Calculated properties

compound, space group, case, theory, remark, result, lab value
Zr₂NbN₃, P-3m1, -, GGA-PBE, -, formation energy per atom -1.51 eV atom⁻¹, -
γ-CuI, F-43m, -, r2SCAN+D3(BJ), -, mean atomic volume 26.7 Å³/atom, volume = 29.08 Å³/atom (diffraction)
Ag2Se, I4/mmm, -, PET-OMat-S (machine-learned potential), without LO-TO splitting, highest phonon wavenumber at q = 0 (without LO–TO splitting) 73 cm^-1, -
ordered In₀.₅Ga₀.₅P, P3m1, "ε_[1-100] = -2%, uniaxial", GGA-PBE, -, mean atomic volume 23.4 Å³/atom, -
Ge2In2STe4, Cm, -, r²SCAN, -, cell parameter a 13.53 angstrom; b 5.897 angstrom; c lattice constant 9.416 angstrom; crystallographic density Dx 5.650 g/cc; mean nearest-neighbour (NN) spacing 2.690 angstrom; lattice parameter β (conventional cell) 134.1 deg, -
ZnCl₂, R-3m, -, rev-vdW-DF2, -, mean atomic volume 21.2 Å³/atom, ZnCl2 (P21/c): volume = 25.33 Å³/atom (diffraction)
TiTa₇C₈, Pmmm, "biaxial ε∥ = -0.8%, (001) plane", PET-OMat-S (machine-learned potential), -, mean atomic volume 11.0 Å³/atom, -
ordered Hg₀.₅Zn₀.₅O, P3m1, -, GGA-PBE, -, modulus of rigidity (Hill average) 20.33 GPa; Hill Young's modulus EH 56.93 GPa; elastic stiffness constant C11 111.4 GPa; elastic stiffness constant C12 69.68 GPa; elastic stiffness constant C13 82.12 GPa; elastic stiffness constant C33 207.7 GPa, -
In2Hf2O7, C2/m, -, MACE-MPA-0+D3(BJ) (machine-learned potential), without LO-TO splitting, highest phonon wavenumber at q = 0 (without LO–TO splitting) 841 cm^-1, -
Au₃Hf, R-3m, -, r2SCAN+rVV10, -, density of states within about 0.4 eV of the Fermi energy 0.586 states/eV per atom, -
defect chalcopyrite Ga₂CdSe₄, -, "biaxial ε∥ = -0.75%, (110) plane", HSE06@PBE, -, calculated bandgap 2.26 eV, unstrained Ga2CdSe4 (I-4): band gap = 2.43 eV
CoAuO₃, Cmcm, -, PBE+U, -, magnetic moment 0.00 μB per atom, -
Zr₂SnPb₃O₉, Cmmm, -, MACE-MPA-0 (machine-learned potential), without LO-TO splitting, highest phonon wavenumber at q = 0 (without LO–TO splitting) 758 cm^-1, -
ordered In₀.₂Ga₀.₈N, R3m, -, PET-OMat-S (machine-learned potential), -, K0 151 GPa, -
Cd₂Li₂NAs, R3m, -, GGA-PBE, -, density of states within about 0.2 eV of the Fermi energy 0.100 states/eV per atom, -
CuYTe₂, P3m1, -, GGA-PBEsol, -, mean atomic volume 27.1 Å³/atom, -